Simulation summary

PET-OMat-S (machine-learned potential) run on MgO (P63mc) finished: cell volume per atom = 12 A^3/atom; vs experiment: MgO (Fm-3m): volume = 9.34 Å³/atom (296 K, diffraction)